First-principles data

compound	symmetry	case	method	remark	result	measured
monoclinic ordered BePbP0.5As1.5	C2	-	N12	-	energy of formation 0.06 eV per atom	-
HfZrRu2Sn2	P-4m2	-	SCAN+rVV10	-	density of states within about 0.2 eV of the Fermi level 1.409 states/eV per atom	-
monoclinic Ag4OS5	C2	-	vdW-DF2	doubtful: it relaxed to a cell whose proportions differ from the given one's by over 8%	volume 21.6 Å³ per atom	-
tetragonal ordered MgS0.2Se0.8	I4/mmm	-0.75% biaxial strain in the (001) plane	DFT (PBEsol)	-	volume 19.4 Å³ per atom	-
rhombohedral C2SiTi	R3m	at 12 GPa	DFT (PBEsol)	-	lattice constant a 3.109 Å; lattice constant c 15.70 Å; density 3.789 g/cm³; mean distance to the nearest neighbour 1.892 Å; shortest distance from Si to its first shell of neighbours 1.866 Å; longest distance from Si to its first shell of neighbours 1.881 Å	-
orthorhombic In3Pd3Pt3Sc2Zr	Imm2	-	MS0	-	density of states within about 0.4 eV of the Fermi level 0.467 states/eV per atom	-
tetragonal CuOPdSb	P4/nmm	on the lattice of PdCuAsO	WC	-	density of states within about 0.2 eV of the Fermi level 0.409 states/eV per atom	-
monoclinic Pb2Se4SrTl2	C2/m	-	DFT (PBEsol)	-	transverse speed of sound in a polycrystal 0.966 km/s; elastic Debye temperature 103.6 K	-
tetragonal Fe2Ge2La	I4/mmm	-	DFT (PBEsol)	without LO-TO splitting	top optical phonon 318 cm⁻¹	-
monoclinic Ca5O6Sr	C2/m	-	HSE06 hybrid DFT	-	volume 14.5 Å³ per atom	-
zinc-blende GaN	F-43m	-	PET-OMAD-S (machine-learned potential)	-	shear modulus (Hill average) 100.0 GPa; Young's modulus (Hill average) 253.0 GPa; elastic constant C11 260.4 GPa; elastic constant C12 138.8 GPa; elastic constant C44 139.6 GPa; Poisson's ratio (Hill average) 0.265	C11 285 GPa (4.7 K, picosecond acoustics); GaN (F-43m): Young's modulus 293 GPa (film, Berkovich nanoindentation), C12 149 GPa (film, 515 nm, 295 K, surface Brillouin scattering), C44 157.7 GPa (film, 515 nm, 295 K, surface Brillouin scattering); GaN (P63mc): shear modulus 120 GPa (isotropic average), Poisson's ratio 0.18 (single crystal, 298 K)
tetragonal CsHgNaSe2	I-4m2	-	PBEsol+D3(BJ)	-	hole mass (harmonic mean over directions) 0.196 m_e	-
CuSn2	R-3m	on the lattice of AuSn2	HSE06 hybrid DFT	-	calculated band gap 0.00 eV	-
Nb4Mn	I4/m	+2% biaxial strain in the (001) plane	HSE06 hybrid DFT	-	density of states within about 0.2 eV of the Fermi level 0.705 states/eV per atom; energy relative to the unstrained cell 10.74 meV/atom; mean in-plane stress, positive in tension 5.340 GPa	-
hcp cadmium	P63/mmc	-	r2SCAN meta-GGA	-	volume 22.0 Å³ per atom	volume 21.59 Å³/atom (diffraction)
beta-gallium oxide	C2/m	-	HSE06 hybrid DFT	-	calculated smallest direct gap 4.198 eV	smallest direct gap 4.9 eV (β, ARPES)